[r2SCAN+rVV10] Sr2YBiSe5 [C2/m]: energy of formation = -1.78 eV/atom
[r2SCAN] BaZnSnSe4 [Pnnm]: energy of formation = -1.15 eV/atom
[r2SCAN+U] VAs2O6 [P-31m]: energy of formation = -1.66 eV/atom
[r2SCAN] La2YRhO6 [P4/mcc]: energy of formation = -2.92 eV/atom
[r2SCAN] Al3GeMn [#25], non-spin-polarized: energy of formation = 0.03 eV/atom
[r2SCAN+rVV10] FeS [I-4m2]: energy of formation = -0.48 eV/atom; vs expt.: FeS (phase not stated): formation enthalpy -96.2 kJ/mol, or -0.499 eV/atom (298 K)
[r2SCAN] Al3FeHf2 [#194]: energy of formation = -0.47 eV/atom
[r2SCAN+rVV10] BiNbSn2 [#2]: energy of formation = -0.08 eV/atom
[r2SCAN+U] Ga3O6V [#33]: energy of formation = -2.25 eV/atom
[HSEsol] LaNiSb [#216]: energy of formation = -1.05 eV/atom
[r2SCAN] Mn4Cu3Ga [P4/mmm]: energy of formation = -0.09 eV/atom
[r2SCAN+U] Ho3CrO6 [R-3]: energy of formation = -3.63 eV/atom
[r2SCAN] BiSi3Sn3 [#1]: energy of formation = 0.07 eV/atom
[r2SCAN+U] F5IrTi [#148]: energy of formation = -2.73 eV/atom
[r2SCAN+rVV10] AgTe2 [#205]: energy of formation = -0.03 eV/atom
[r2SCAN] BeFeMo [#74]: energy of formation = -0.09 eV/atom
[r2SCAN+U] O24Ti5V14 [#164]: energy of formation = -2.58 eV/atom
[r2SCAN] K3NaGe2Si2 [Pnma]: energy of formation = -0.18 eV/atom
[r2SCAN+rVV10] Rb2ZnCr2Se4 [P42/nnm]: energy of formation = -0.91 eV/atom
[PBEsol] C38-type manganese aluminum germanide: energy of formation = -0.20 eV/atom
[r2SCAN] cubic dilithium sulfide: energy of formation = -1.51 eV/atom; vs expt.: formation enthalpy -441.4 kJ/mol (298 K)
[r2SCAN] Cs3NiO2 [#136]: energy of formation = -1.12 eV/atom
[r2SCAN] InPd2Ti2 [#127]: energy of formation = -0.54 eV/atom
[r2SCAN+rVV10] AsF8Sc [#31]: energy of formation = -3.05 eV/atom